First-principles data

compound	space group	system	theory	remark	highest optical phonon frequency at Γ [1/cm]	experiment
B20 GeRu	P2$_{1}$3, No. 198	-	HISS	without LO-TO splitting	316	-
CaScSb	P4/nmm	-	GGA-PBEsol	without LO-TO splitting	241	-
CsNa$_{2}$Sb	R3m, No. 160	-	GGA-PBEsol	without LO-TO splitting	190	-
AgCuLa$_{2}$	P4/mmm, No. 123	-	DFT-LDA	without LO-TO splitting	116	-
CdAl4Sb4Se	R3m	-	GGA-PBEsol	without LO-TO splitting	358	-
ordered Hf$_{0.5}$Ti$_{0.5}$Ge$_{2}$	Amm2, No. 38	under biaxial strain of -1.2% in the (001) plane	r²SCAN	without LO-TO splitting	272	-
Te$_{5}$Tl$_{2}$	I4/m, No. 87	-	PET-OMAD-S (machine-learned potential)	without LO-TO splitting	149	-
monoclinic yttria	C2/m, No. 12	uniaxial strain ε = +1.5% along [100]	r²SCAN	without LO-TO splitting	608	unstrained Y2O3 (Ia-3): highest zone-centre phonon 592 cm⁻¹ (powder, Raman)
K2TiCl2I4	C2/m	on the lattice of K2HfCl2I4	PBE0	without LO-TO splitting	362	-
NiSnO3	R3c	-	rigid-ion Morse (force field)	not the ground state; without LO-TO splitting	797	-
Mg$_{2}$O$_{4}$Pt	Cmmm, No. 65	-	MACE-MPA-0 (machine-learned potential)	without LO-TO splitting	558	-
Cu2CdSiS4	Pmn21	-1.5% uniaxial strain along [010]	r²SCAN	without LO-TO splitting	521	-
indium monoselenide (InSe)	I4/mmm, No. 139	-	GGA-PBEsol	without LO-TO splitting	181	InSe (γ (3R), R3m): highest zone-centre phonon 225 cm⁻¹ (single crystal, A1 nonpolar mode, Raman scattering)
Co$_{2}$Ge$_{2}$La	I4/mmm, No. 139	-	r²SCAN	without LO-TO splitting	283	-
BF$_{2}$	P2$_{1}$/c, No. 14	under 1 GPa	r²SCAN+D3(BJ)	without LO-TO splitting	1422	-
orthorhombic tungsten(VI) oxide	Pbcn, No. 60	under 3 GPa	SevenNet-0 (machine-learned potential)	without LO-TO splitting	1044	-
ilmenite-type zinc metatitanate	R-3, No. 148	under biaxial strain of +2.4% in the (0001) plane	GGA-PBEsol	without LO-TO splitting	658	-
CdPb$_{3}$S$_{2}$Se$_{2}$	R3m, No. 160	under +1.2% shear between [11-20] and [1-100]	GGA-PBEsol	without LO-TO splitting	229	-
Cd$_{2}$MgS$_{6}$Zn$_{3}$	P3m1, No. 156	-	r²SCAN	without LO-TO splitting	392	-
chalcopyrite magnesium germanium arsenide	-	-	PET-OMAD-S (machine-learned potential)	without LO-TO splitting	286	-
AgCd$_{2}$InS$_{4}$	I-42m, No. 121	under 1.5 GPa	GGA-PBEsol	without LO-TO splitting	316	-
ordered Cd$_{0.2}$Hg$_{0.6}$Zn$_{0.2}$Se	Imm2, No. 44	under 8 GPa	Stillinger-Weber (force field)	without LO-TO splitting	339	-
BaFNaSe	P4/nmm, No. 129	-	GGA-PBEsol	without LO-TO splitting	286	-
BaLi$_{4}$Pt$_{2}$	I4/mmm, No. 139	-	HSE03	without LO-TO splitting	424	-